[r2SCAN+rVV10] K₂SnS₂ (P2₁/c): volume = 31 Å³/atom
[r²SCAN] Y₂FeAl₃ (R3̄m): volume = 19 Å³/atom
[r²SCAN] LuNiP (P6₃/mmc): volume = 16 Å³/atom
[r²SCAN] CaNi4C (P6/mmm): volume = 12 Å³/atom
[HSE] monoclinic CuNb2O6 (P21/c): volume = 11 Å³/atom; vs experiment: volume 11.35 Å³/atom (diffraction)
[r²SCAN] MgZr4N5 (C2/m): volume = 12 Å³/atom
[r2SCAN+rVV10] Ta3Te4 (P63/m): volume = 26 Å³/atom
[r²SCAN] HfNi₃Ge₂ (C2/m), ISPIN = 1: volume = 14 Å³/atom
[r2SCAN+U+rVV10] CuNi₃O₄ (Cmmm): volume = 9 Å³/atom
[r2SCAN+rVV10] CdAu₂GeSe₂S₂ (C2): volume = 24 Å³/atom
[r²SCAN] ZrCuSn (Pnma): volume = 19 Å³/atom
[r²SCAN] Lu₁₂RuTa₃O₂₈ (C2): volume = 13 Å³/atom
[r2SCAN+rVV10] Y₃GaC₃ (Pmma): volume = 18 Å³/atom
[r²SCAN] Ag₈Au(BC₄N₄)₇(CN)₄ (Cm): volume = 18 Å³/atom
[r²SCAN] YIr₃Ga₂ (P6/mmm): volume = 17 Å³/atom
[HSE] Y₁₆GeC₇S₈ (P1̄): volume = 20 Å³/atom